Computed values

Measurements on ScS (Fm-3m) find an electron–phonon coupling constant of 0.61 (rocksalt, ceramic, by McMillan's formula, specific heat with McMillan formula). With PBEsol, we obtain for rock-salt ScS [Fm-3m] (remark: doubtful) an electron-phonon coupling constant λ of 0.786.
With r2SCAN, we obtain for fluorite-type LaH2 an electron-phonon coupling constant λ of 0.260 and an electrons' mean free path at 300 K of 8.106 nm.
Calculations on CsCl-type AlRh with PBEsol yield an electron-phonon coupling constant λ of 0.117 and an electrons' mean free path at 300 K of 55.99 nm.
Measurements on unstrained NbTa (alloy, Im-3m) find an electron–phonon coupling constant of 0.708 (by McMillan's formula). With PBEsol, we obtain for cubic NbTa [Pm-3m, no. 221] (at the lattice parameters of TaMo) an electron-phonon coupling constant λ of 1.002 and an electrons' mean free path at 300 K of 3.856 nm.